First-principles data

crystal  symmetry  system  functional  remark  volume per atom [Å^3/atom]  experiment
B2 AgZn  -  uniaxial [111] strain of -0.5%  PET-OMAD-S (machine-learned potential)  -  15.1  unstrained AgZn (Pm-3m): volume 15.72 Å³/atom (diffraction)
C14 TiFe2  -  -  RPBE  doubtful  13.2  volume 13.00 Å³/atom (diffraction)
Ru5Ir  P-6m2  -  PET-OMat-S (machine-learned potential)  -  13.9  -
MoVTe4  P-6m2  -  rev-vdW-DF2  -  25.2  -
Co3SeSn2Te  R3m  biaxially strained by -1.5% in the (10-10) plane  DFT-PBEsol  -  16.6  -
Ga4SbAs3  P-43m  +1.5% uniaxial strain along [110]  PET-OMAD-S (machine-learned potential)  -  24.3  -
K6V2O7  P21/c  -  PBE+U  -  19.5  -
Ga2BP3  Imm2  at 5 gigapascals  PET-MAD-S 1.6 (machine-learned potential)  -  16.2  -
ZrGeSi4N8  R3m  -  GFN1-xTB (tight binding)  -  9.7  -
D022 niobium trialuminide  -  -  DFT-PBEsol  -  15.6  -
Al2InGaO6  R3  biaxially strained by -2% in the (0001) plane  SevenNet-0 (machine-learned potential)  -  9.7  -
Mn2CoNi  Pmmm  +2% biaxial strain in the (001) plane  MEAM (force field)  -  11.8  -